Computed values

At the PBE level, GeTiO3 [P4mm] shows a lattice constant a of 3.755 Å, a lattice constant c of 4.706 Å, a density of 4.218 g/cm³, a mean distance to the nearest neighbour of 1.918 Å and a mean distance from Ge to its 4 nearest neighbours of 2.210 Å.
At the PBEsol level, Fe substituting for Si in Mg2SnSiO6 [R3] (1 in 4) shows a lattice constant a of 5.059 Å, a lattice constant c of 13.66 Å, a mean distance from the doped site to its 6 nearest neighbours of 1.896 Å and a change in volume per atom of 0.886 %.
According to r²SCAN+rVV10, a Fe-for-Mo substitution (Fe_Mo) (site 1 of 2) in trigonal Mo2V2SeTe7 [P3m1, No. 156] (with 16.7% iron) has a lattice constant a of 3.550 Å, a lattice constant c of 27.62 Å, a mean distance from the doped site to its 6 nearest neighbours of 2.642 Å and a change in volume per atom of -0.176 %.
At the PBE+D3(BJ) level, monoclinic ordered TaS0.5Se1.5 [Pm, No. 6] shows a lattice constant a of 5.887 Å, a lattice constant b of 3.390 Å, a lattice constant c of 6.496 Å, a density of 8.460 g/cm³, a mean distance to the nearest neighbour of 2.526 Å and a β of the conventional cell of 107.2 °.
At the PBE level, a Sn-for-P substitution (Sn_P) (next to 4 Ga) in monoclinic Ga2AlB2P5 [Cm, No. 8] (1-in-15 replacement) shows a lattice constant a of 6.292 Å, a lattice constant b of 3.635 Å, a lattice constant c of 15.43 Å, a mean distance from the doped site to its 4 nearest neighbours of 2.510 Å and a change in volume per atom of 2.385 %.
According to PBE, a Sr-for-Ca substitution (Sr_Ca) (site 1 of 2) in monoclinic Ca2ZnGe3H2 [Pm, No. 6] (1-in-8 replacement) has a lattice constant a of 4.809 Å, a lattice constant b of 4.172 Å, a lattice constant c of 7.219 Å, a mean distance from the doped site to its 3 nearest neighbours of 2.538 Å and a change in volume per atom of 1.302 %.
At the PBEsol level, C16 Zr2Fe shows a lattice constant a of 6.177 Å, a lattice constant c of 5.649 Å, a density of 7.344 g/cm³, a mean distance to the nearest neighbour of 2.673 Å and a shortest distance between two atoms of 2.673 Å. In experiments on Zr2Fe (I4/mcm), a = 6.369, c = 5.591 Å (powder X-ray diffraction).
At the PBE+D3(BJ) level, a P-for-S substitution (P_S) in 1T-hafnium disulfide [P-3m1, No. 164] (1-in-18 replacement) shows a lattice constant a of 3.609 Å, a lattice constant c of 5.662 Å, a mean distance from the doped site to its 3 nearest neighbours of 2.563 Å and a change in volume per atom of -1.591 %.